According to HSE06, Na2PdO2 (Cmc21) has a theoretical band-gap energy of 3.4 eV.
At the r2SCAN level, La$_{3}$Pd$_{2}$PtSn$_{3}$ (#189) shows a platinum 5d occupation number per atom of 8.9, an occupied Pt 5d band centre relative to E$_{F}$ of -3.91 eV, a tin 5s occupation number per atom of 1.4, an occupied Sn 5s band centre relative to E$_{F}$ of -7.76 eV, a tin 5p occupation number per atom of 2.7 and an occupied Sn 5p band centre relative to E$_{F}$ of -2.85 eV.
At the r2SCAN+rVV10 level, KLaTiS$_{4}$ (#11) shows a m*$_{h}$,b of 0.61 mₑ, a hole effective mass at 14° from [10−1] of 2.1 mₑ and a [101] hole mass of 8.0 mₑ.
According to r2SCAN, HfNbFe2 (Fm-3m) has an interband contribution to ε$_{2}$ at 0.5 eV of 70, an interband contribution to ε$_{2}$ at 0.75 eV of 46, an interband contribution to ε$_{2}$ at 1 eV of 31, an interband contribution to ε$_{2}$ at 1.25 eV of 29, an interband contribution to ε$_{2}$ at 1.5 eV of 27 and an interband contribution to ε$_{2}$ at 2 eV of 29.
According to r2SCAN+rVV10, C11H11CdNO5 (P-1) has a shear modulus G of 8.5 GPa, an E of 22.3 GPa, a Poisson coefficient of 0.31, a mass density of 1.98 g cm⁻³, a bulk modulus −V(∂P/∂V) of 12.2 GPa and a universal anisotropy of 7.3.
According to r2SCAN+U+rVV10, aubertite (CuAl(SO$_{4}$)$_{2}$Cl·14H$_{2}$O) has a formation energy of -1.3 eV atom⁻¹.
At the r2SCAN+U level, Mg$_{14}$MnVO$_{16}$ (#47) shows an effective electron mass in the c direction of 0.37 mₑ, an electron mass parallel to the b-axis of 0.37 mₑ and an electron effective mass m$_{e}$* along the a direction of 0.38 mₑ.
At the r2SCAN+rVV10 level, CaSn$_{2}$P$_{2}$ (#194) shows an average QTAIM charge of Ca of 1.42 e, an average QTAIM charge of Sn of 0.67 e and an average QTAIM charge of P of -1.38 e.
At the r2SCAN level, Ca2Ir3Si5 (C2/c) shows a volume per atom of 17 Å3/atom.
At the r2SCAN level, Sc$_{3}$ZnC (#74) shows an electric field gradient V$_{zz}$ at Zn of -2.54 ×10²¹ V/m², an electric field gradient asymmetry η at the zinc nucleus of 0.19, an absolute value of eQV_zz/h at the zinc nucleus of 7.48 MHz, a frequency of the uppermost Zn NQR line of 2.23 MHz, an electric field gradient V$_{zz}$ at C of -0.11 ×10²¹ V/m² and an electric field gradient asymmetry η at the carbon nucleus of 0.48.
At the r2SCAN level, Ca$_{2}$PdSn$_{2}$ (#127) shows a wavelength at the reflectance minimum of 510 nm and a R at the reflectance dip of 49 %.
According to r2SCAN, La$_{2}$Rh$_{3}$PtSi$_{4}$ (#115) has a mean atoms-in-molecules (AIM) basin volume for La of 19.8 Å³, a mean atoms-in-molecules (AIM) basin volume for Rh of 20.0 Å³, a mean atoms-in-molecules (AIM) basin volume for Pt of 22.2 Å³ and a mean atoms-in-molecules (AIM) basin volume for Si of 13.8 Å³.
At the r2SCAN level, ZnScCrS4 (Imma) shows an electric field gradient V$_{zz}$ at Zn of -0.182 ×10²¹ V/m², an electric field gradient asymmetry η at the zinc nucleus of 0.41, an absolute value of eQV_zz/h at the zinc nucleus of 0.536 MHz, a frequency of the uppermost Zn NQR line of 0.156 MHz, an electric field gradient V$_{zz}$ at Sc of -0.84 ×10²¹ V/m² and an electric field gradient asymmetry η at the scandium nucleus of 0.97.
According to r2SCAN, SrTaGe$_{3}$ (#194) has a Sr 4d projected DOS at the Fermi level (states/eV per Sr atom) of 0.096, a Ta 5d projected DOS at the Fermi level (states/eV per Ta atom) of 0.52, a Ge 4s projected DOS at the Fermi level (states/eV per Ge atom) of 0.022 and a Ge 4p projected DOS at the Fermi level (states/eV per Ge atom) of 0.16.
According to r2SCAN, Ca$_{2}$Cu$_{7}$Ga (#115) has a mean atoms-in-molecules (AIM) basin volume for Ca of 13.5 Å³, a mean atoms-in-molecules (AIM) basin volume for Cu of 17.0 Å³ and a mean atoms-in-molecules (AIM) basin volume for Ga of 17.7 Å³.
According to r2SCAN, La$_{6}$Ni$_{4}$RuAl$_{3}$Sn (#187) has an optical absorption per unit volume of a small spherical particle in water between 400 and 700 nm of 15 μm²/μm³ and an optical absorption per unit volume of a small spherical particle in water between 700 and 1350 nm of 5.5 μm²/μm³.
According to r2SCAN, BiF3 (Pnma) has a m*$_{DOS}$ (electrons) of 13 mₑ, an electron effective density of states (Nc) at 300 K of 1.1e+21 cm^-3, an E$_{CB2}$ − E$_{CB1}$ of 0.00 eV, an effective hole mass of 4.0 mₑ, a DOS effective mass m*$_{DOS}$ (holes) of 9.2 mₑ and a 300 K effective density of valence-band states N$_{V}$ of 7e+20 cm^-3.
According to r2SCAN+U, iron difluoride (#60) has a Neel temperature of 54 K, a mean-field transition temperature T$_{MF}$ of 71 K, a Curie–Weiss temperature of -61 K, a spin-wave bandwidth of 10 meV, a maximum magnon velocity of 3.0 km s⁻¹ and a lowest magnon velocity of 2.4 km s⁻¹. Measurements on FeF2 (P42/mnm) find a highest magnon energy of 9.79 meV (by inelastic neutron scattering). Measurements on FeF2 (body-centred tetragonal, P42/mnm) find a Curie-Weiss temperature of -117 K. Measurements on FeF2 (rutile, P42/mnm) find a Néel temperature of 78.2 K (single crystal, strain gage thermal expansion).
According to r2SCAN+rVV10, C$_{18}$H$_{32}$CdN$_{6}$O$_{8}$ (#5) has a second-order elastic constant C$_{44}$ of 4.7 GPa, a second-order elastic constant C$_{55}$ of 7.0 GPa, a second-order elastic constant C$_{66}$ of 7.9 GPa, a second-order elastic constant C$_{15}$ of -3.8 GPa, a second-order elastic constant C$_{25}$ of 2.2 GPa and a second-order elastic constant C$_{35}$ of 6.9 GPa.
According to r2SCAN, ScZrSi (#129) has a Sc 3d projected DOS at the Fermi level (states/eV per Sc atom) of 0.71, a Zr 4d projected DOS at the Fermi level (states/eV per Zr atom) of 0.86 and a Si 3p projected DOS at the Fermi level (states/eV per Si atom) of 0.18.
According to r2SCAN, CaIr$_{5}$P$_{2}$ (#71) has an iridium 5d occupation number per atom of 8.0, an occupied Ir 5d band centre relative to E$_{F}$ of -3.16 eV, a phosphorus 3p occupation number per atom of 3.4 and an occupied P 3p band centre relative to E$_{F}$ of -6.04 eV.
According to r2SCAN+U, LaCu$_{3}$Rh$_{4}$O$_{12}$ (#204) has an interband contribution to ε$_{2}$ at 3 eV of 8.2 and an interband contribution to ε$_{2}$ at 5 eV of 5.9.
At the r2SCAN level, Y$_{2}$Pt$_{3}$AgSi$_{4}$ (#115) shows a DOS(E$_{F}$) (with SOC) of 0.36 per eV per atom.
According to HSE06, Ba$_{2}$ZnTcO$_{6}$ (#225) has a theoretical band-gap energy of 1.4 eV.